MACE-MPA-0 (machine-learned potential) gives YGe2TaO8 (I-4m2) a bulk modulus of 186 GPa.
DFT (PBE) gives GeSi5C6 (P3m1) ((0001)-plane biaxial strain: -1.5%) a lattice constant a of 3.075 Å, a lattice constant c of 15.37 Å, a density of 3.761 g/cm³, a mean distance to the nearest neighbour of 1.887 Å, a shortest distance from C to its first shell of neighbours of 1.879 Å and a longest distance from C to its first shell of neighbours of 1.999 Å.
PBE+D3(BJ) predicts that WVS3Se (P3m1) has a magnetic moment of 0.12 μB per atom.
LAK gives PtAl3 (R-3m) (remark: doubtful: it includes the strain energy of another functional's geometry) a formation energy of -0.41 eV per atom.
r2SCAN+D3(BJ) gives NbNBr (Pmn21) a volume of 21.3 Å³ per atom.
Experiment gives Sn (Fd-3m) a volume of 34.19 Å³/atom (diffraction). DFT (LDA) predicts that alpha-Sn (Fd-3m) has a volume of 34.2 Å³ per atom.
When TlF (Pma2) is measured, the volume is 20.52 Å³/atom (diffraction). DFT (PBEsol) predicts that TlF (Fm-3m) has a volume of 21.0 Å³ per atom.
r2SCAN+rVV10 gives BiVC2 (R3m) an electron effective mass of 0.78 electron masses.
Experimentally, NiF2 (P42/mnm) has a transverse speed of sound of 3.088 km/s (rutile, 300 K, isotropic Hill average from single-crystal elastic constants, ultrasonic pulse) and a Debye temperature of 459 K (single crystal, from elastic constants). DFT (PBE) predicts that rutile nickel difluoride has a transverse speed of sound in a polycrystal of 2.953 km/s and an elastic Debye temperature of 437.0 K.
DFT (PBEsol) predicts that Ga3Al2InSb6 (Cm) (uniaxial [100] strain of -0.8%) has a density of states within about 0.4 eV of the Fermi level of 0.396 states/eV per atom.
rigid-ion Morse (force field) predicts that ordered Sr0.5Ca0.5TiO3 (P4/mmm) has a volume of 11.7 Å³ per atom.
When Ge3N4 (Fd-3m) is measured, the highest zone-centre phonon is 854 cm⁻¹ (polycrystal, Raman). DFT (LDA) predicts that Ge3N4 (germanium(IV) nitride) (I-43d) (remark: without LO-TO splitting) has a highest zone-center phonon of 854 cm⁻¹.
DFT (LDA) gives CuAl (Pm-3m) (lattice parameters set to NiAl values) a density of states within about 0.2 eV of the Fermi level of 0.263 states/eV per atom, a mean Fermi velocity of 9.044 10⁵ m/s, an elastic constant C11 of 199.5 GPa, an elastic constant C12 of 210.9 GPa and an elastic constant C44 of 104.0 GPa.
HSE06@PBE predicts that CsH2SbO4 (P21) ((001)-plane biaxial strain: -1.5%) has a calculated smallest direct gap of 4.604 eV.
DFT (PBE) predicts that PtCoNi2 (R3m) has a magnetic moment of 0.82 μB per atom.
DFT (PBEsol) predicts that Sr2RuTaO6 (P4/mmm) has a volume of 12.6 Å³ per atom.
DFT (PBE) predicts that Ga4PN3 (P-43m) (external pressure of 10 GPa) has a lowest optical phonon at the zone centre (negative if imaginary) of 146.2 cm⁻¹.
DFT (LDA) gives ordered In0.5Al0.5Sb (P-4m2) (remark: without LO-TO splitting) a highest zone-center phonon of 312 cm⁻¹.
DFT (PBE) predicts that LaTe (lanthanum monotelluride) (Fm-3m) (lattice parameters set to CeTe values) has a density of states within about 0.2 eV of the Fermi level of 0.630 states/eV per atom and a mean Fermi velocity of 6.912 10⁵ m/s.
GFN1-xTB (tight binding) gives ordered TiSe0.5S0.5 (Pmm2) ((010)-plane biaxial strain: +1.2%) a density of states within about 0.2 eV of the Fermi level of 3.148 states/eV per atom, a mean Fermi velocity of 0.382 10⁵ m/s and a mean in-plane stress, positive in tension of 1.700 GPa.
DFT (PBE) predicts that Al2CS (R3m) has a volume of 15.7 Å³ per atom.
DFT (LDA) gives ordered Si0.5Ge0.25Sn0.25 (P3m1) (uniaxial [11-20] strain of +1.5%) an energy relative to the unstrained cell of 1.521 meV/atom and a uniaxial stress, positive in tension of 1.465 GPa.
DFT (PBEsol) predicts that Ni2Cu (I4/mmm) (remark: doubtful) has a mean distance from the Ni site to its 6 nearest neighbours of 2.359 Å.
GLLB-SC predicts that PbCdTe2 (R3m) has an electron effective mass of 0.23 electron masses.
DFT (LDA) predicts that NaCu2 (Fd-3m) has a Poisson's ratio (Hill average) of 0.274, a longitudinal speed of sound in a polycrystal of 4.969 km/s, a transverse speed of sound in a polycrystal of 2.774 km/s and an elastic Debye temperature of 379.2 K.
MACE-MPA-0 (machine-learned potential) predicts that BaSrHf2O6 (P4/mmm) (P4/mmm order with 67% unlike pairs) has an energy relative to the P4/mmm order with 33% unlike pairs of 1.817 meV/atom.
DFT (PBEsol) predicts that BHfN2Cl (I-4m2) has an elastic Debye temperature of 318.0 K.
DFT (r2SCAN) gives an ultrathin sheet of GaOCl (gallium oxide chloride) an ionization energy of 8.42 eV.
DFT (r2SCAN) gives KCo4SbO7 (Cmc21) a magnetic moment of 0.00 μB per atom.
HSE06@PBE gives ZrSnO4 (C2) a calculated band gap of 4.34 eV.
As measured, unstrained CrO3 (Ama2) has a band gap of 2.0 eV. hybrid DFT (HSE06) predicts that CrO3 (chromium(VI) oxide) (Ama2) (uniaxial [001] strain of +0.75%) (remark: doubtful: the step to a band edge, which was taken from another method's bands, may not hold here) has a calculated smallest direct gap of 3.331 eV.
DFT (PBE) predicts that NiRhCuAl (F-43m) has a mean Fermi velocity of 3.346 10⁵ m/s.